When La2TiFeO6 [Fm-3m] is calculated with PET-OMat-S (machine-learned potential), the volume is 12.0 Å³ per atom. When hcp copper ((0001)-plane biaxial strain: -0.8%) is calculated with GFN1-xTB (tight binding), the volume is 13.9 Å³ per atom. When unstrained Cu (Fm-3m) is measured, the volume is 11.60 Å³/atom (diffraction). When ordered Ta0.5Nb0.5GeSi [Cm] is calculated with PET-OMAD-S (machine-learned potential), the volume is 15.2 Å³ per atom. When Sr2ZrNbO6 [P4/mmm] is calculated with PBE, the volume is 14.0 Å³ per atom. We ran CHGNet 0.3.0 (machine-learned potential) on TiSO5 [Pnma] and found that its volume is 14.1 Å³ per atom. In the lab, it shows a volume of 12.95 Å³/atom (298 K, diffraction). We ran PET-MAD-S 1.6 (machine-learned potential) on δ-AuSn [P6_3/mmc] ((11-20)-plane biaxial strain: -1.5%) and found that its volume is 22.7 Å³ per atom. In the lab, unstrained AuSn (P63/mmc) shows a volume of 22.35 Å³/atom (diffraction). We ran MACE-MPA-0 (machine-learned potential) on cobalt aluminide [P2_13] and found that its volume is 12.1 Å³ per atom. We ran r2SCAN on LiAuB2C2 [P-3m1] and found that its volume is 10.9 Å³ per atom. When CsNa2Fe2F7 [I4/mmm] is calculated with PBE+U, the volume is 15.3 Å³ per atom. We ran GFN1-xTB (tight binding) on CuAgBr2 [R3m] (-1% [0001] uniaxial strain) and found that its volume is 27.7 Å³ per atom. When tantalum metal [Fm-3m] is calculated with r2SCAN, the volume is 18.7 Å³ per atom. In the lab, Ta (P-421m) shows a volume of 18.44 Å³/atom (295 K, diffraction). We ran PBE on ordered Ga0.5Al0.5As0.5Sb0.5 [Pmm2] and found that its volume is 26.8 Å³ per atom. We ran PET-OMAD-S+D3(BJ) (machine-learned potential) on In2Al2As2SbP [Pm] and found that its volume is 25.4 Å³ per atom. When TaSi4C5 [R3m] is calculated with PBEsol, the volume is 11.1 Å³ per atom. We ran PBE on hcp Ag [P63/mmc] and found that its volume is 17.9 Å³ per atom. When it is measured, the volume is 17.81 Å³/atom (diffraction). When ReSSe [R3m] is calculated with optB88-vdW, the volume is 19.3 Å³ per atom.